Computed values

Calculations on YPt5 [P6/mmm] with PBE yield an electronic density of states near the Fermi level (within about 0.2 eV) of 0.681 states/eV per atom. Calculations on hexagonal lanthanum oxysulfide [P-3m1] (under biaxial strain of +0.8% in the (0001) plane) with PBE+D3(BJ) yield a conduction-band effective mass of 1.02 m_0. With GW (G₀W₀@PBE), we obtain for B2SbP [P-4m2] a calculated band-gap energy of 1.13 eV. Calculations on α-germanium monotelluride (under biaxial strain of +2% in the (11-20) plane) with PBEsol yield a unit-cell parameter a of 4.214 angstrom, a c of 10.68 angstrom, a density of 6.161 g/cm³, an avg. NN distance rNN of 2.829 angstrom, a shortest Ge nearest-neighbour distance of 2.829 angstrom and a maximum first-shell Ge–neighbour separation r_max of 3.227 angstrom. As measured, unstrained GeTe (rhombohedral, R3m) has a = 4.156, c = 10.663 Å and a density of 6.18 g/cm³ (300 K). Calculations on fcc calcium [Fm-3m] with r2SCAN yield an electronic density of states near the Fermi level (within about 0.4 eV) of 1.052 states/eV per atom. With PET-OMAD-S (machine-learned potential), we obtain for PtCu3 [Pm-3m] (at 9 GPa) a cell volume per atom of 11.8 Å³/atom. With PBEsol+D3, we obtain for tetragonal magnesium fluoride (-2% axial strain in the [001] direction) a conduction-band effective mass of 0.52 m_0. Calculations on Heusler Pd2LiGe with r2SCAN yield a cell volume per atom of 13.7 Å³/atom. With LAK, we obtain for InCu2Au [P-3m1] (remark: doubtful) an electronic density of states near the Fermi level (within about 0.2 eV) of 0.355 states/eV per atom and an average Fermi velocity of 7.542 10⁵ m/s. With PBEsol, we obtain for MoW2RuC4 [Pmm2] a lowest ω_opt(Γ) (< 0 if imaginary) of 166.4 1/cm, a λep of 0.360 and an electron MFP at 300 K of 7.249 nm. With PBE, we obtain for hafnium mononitride [P63/mmc] (lattice parameters set to NbN values) an electronic density of states near the Fermi level (within about 0.2 eV) of 0.311 states/eV per atom. Calculations on AlBP2 [P-4m2] (-1.5% biaxial strain in the (110) plane) with PBEsol yield a Voigt–Reuss–Hill shear modulus of 75.21 GPa, a polycrystalline Young's modulus (Hill) of 187.6 GPa, a strain energy Es of 4.892 meV/atom, an avg. in-plane stress (+ = tension) of -3.256 GPa and a Poisson's ratio (Voigt–Reuss–Hill average) of 0.247. With EDIP (force field), we obtain for 3C-silicon carbide (under biaxial strain of +3% in the (110) plane) a cell volume per atom of 10.8 Å³/atom. When unstrained SiC (F-43m) is measured, the volume is 10.35 Å³/atom (diffraction). Calculations on hexagonal WC [P-6m2] (-1.2% uniaxial strain along [0001]) with r2SCAN yield a cell volume per atom of 10.3 Å³/atom. Experimentally, unstrained WC (P-6m2) has a volume of 10.38 Å³/atom (300 K, diffraction). With HSE06@PBE, we obtain for potassium iodide [Pm-3m] a calculated lowest direct band-gap energy E_dir of 4.597 eV. Measurements on KI (rocksalt, Fm-3m) find a band gap of 6.0 eV. With HSE06, we obtain for cubic cadmium sulphide [F-43m] (at p = 4 GPa) a calculated band-gap energy of 2.01 eV. In the lab, CdS (sphalerite, F-43m) at ambient pressure shows a band gap of 2.42 eV (298 K). With PBEsol, we obtain for CdCa [R-3m] an electronic density of states near the Fermi level (within about 0.4 eV) of 0.658 states/eV per atom and a highest phonon frequency at q = 0 for the cell used in the calculation of 171.3 1/cm. With vdW-DF-cx, we obtain for γ-VH2 [Fm-3m] an electronic density of states near the Fermi level (within about 0.2 eV) of 0.466 states/eV per atom, an average Fermi velocity of 3.481 10⁵ m/s, a direction-averaged Drude plasma frequency of 5.097 eV and a directionally averaged resistivity–mean free path product of 7.094 10⁻¹⁶ Ω m². With PBEsol, we obtain for wurtzite zinc sulphide a unit-cell parameter a of 3.783 angstrom, a c of 6.211 angstrom, a density of 4.203 g/cm³, an avg. NN distance rNN of 2.320 angstrom, a shortest Zn nearest-neighbour distance of 2.320 angstrom and a maximum first-shell Zn–neighbour separation r_max of 2.324 angstrom. When ZnS (P63mc) is measured, a = 3.82, c = 6.26 Å (wurtzite, 300 K) and the density is 4.09 g/cm³ (wurtzite 2H, X-ray density). With PBE, we obtain for layered LiCoO2 [R-3m] (at 15 GPa) (remark: doubtful) a hole effective mass (harmonic mean over directions) of 3.229 m_0. Calculations on half-Heusler LiZnAs [F-43m] with LDA yield a hole effective mass (harmonic mean over directions) of 0.122 m_0. Calculations on InScY2N4 [P4mm] with PBEsol yield a Debye temperature from elastic wave velocities of 532.2 K. Calculations on AlBNAs [R3m] with LDA (remark: doubtful: the gap is so narrow that the bands may be inverted) yield a conduction-band effective mass of 0.35 m_0. With PBE, we obtain for rock-salt NaBr [Fm-3m] (remark: without LO-TO splitting) an ω_max(Γ) of 123 1/cm. Measurements on NaBr (Fm-3m) find a highest zone-centre phonon of 135 cm⁻¹ (film, far-infrared transmission).